{"formula": "rutile GeO2", "xc": "PBEsol+D3(BJ)", "remark": "doubtful: it includes the strain energy of another functional's geometry", "energy difference ΔE with respect to the Pa-3 phase [meV per atom]": -118.2}
{"formula": "V2MoN3", "sg": "R32", "xc": "PET-MAD-S 1.6 (machine-learned potential)", "B_0 [GPa]": 292}
{"formula": "LiCu2VSe3S", "sg": "Cm", "xc": "HSE06", "density ρ [g/cm^3]": 3.927, "mean NN distance [Å]": 2.281, "a [Å]": 7.966, "b lattice parameter [Å]": 7.805, "lattice parameter c [Å]": 6.179, "β (conventional cell) [degrees]": 92.06}
{"formula": "Ti3TaC2", "sg": "R-3m", "xc": "PBEsol", "B_0 [GPa]": 172}
{"formula": "TaNi2Si2", "sg": "I4/mmm", "case": "using the HfNi2Si2 cell parameters", "xc": "BLYP", "theoretical band gap E_g [eV]": 0.00}
{"formula": "ordered Sr2NCl0.5I0.5", "sg": "R-3m", "xc": "PET-OMat-S (machine-learned potential)", "E_form [eV/atom]": -1.35}
{"formula": "3R-CuFeO2", "xc": "PET-OMat-S (machine-learned potential)", "average volume per atom [Å3/atom]": 11.8, "lab value": "volume 11.41 Å³/atom (diffraction)"}
{"formula": "L12 Ni3Ge", "sg": "Pm-3m", "xc": "HSE06", "D(E) averaged from about 0.2 eV below to about 0.2 eV above E_F [states/eV per atom]": 0.354, "average Fermi velocity [10⁵ m/s]": 1.889}
{"formula": "FrRuCl6", "sg": "R-3", "xc": "HSE06", "remark": "not the ground state", "theoretical band gap E_g [eV]": 1.85}
{"formula": "Ba2BiO6", "sg": "Fm-3m", "xc": "r2SCAN", "remark": "doubtful: a missing or small moment may come from starting with too little spin, or none", "D(E) averaged from about 0.2 eV below to about 0.2 eV above E_F [states/eV per atom]": 1.317}
{"formula": "NbNiCu2", "sg": "Pmmn", "xc": "r2SCAN+rVV10", "D(E) averaged from about 0.2 eV below to about 0.2 eV above E_F [states/eV per atom]": 0.581}
{"formula": "ordered Ga0.5Al1.5NP", "sg": "P3m1", "xc": "MACE-MPA-0 (machine-learned potential)", "lowest optical phonon frequency at Γ (imaginary shown as negative) [cm⁻¹]": 82.41}
{"formula": "InAl5P3N3", "sg": "P3m1", "xc": "PET-MAD-S 1.6 (machine-learned potential)", "E_form [eV/atom]": -0.68}
{"formula": "Cu4Sn", "sg": "I4/m", "xc": "PBEsol", "remark": "without LO-TO splitting", "top zone-centre optical mode [cm⁻¹]": 203}
{"formula": "Mg7S3SeTe3", "sg": "R3m", "xc": "r2SCAN", "average volume per atom [Å3/atom]": 27.6}
{"formula": "Sr4SnTe5", "sg": "I4/mmm", "xc": "r2SCAN+SOC", "E_form [eV/atom]": -1.66}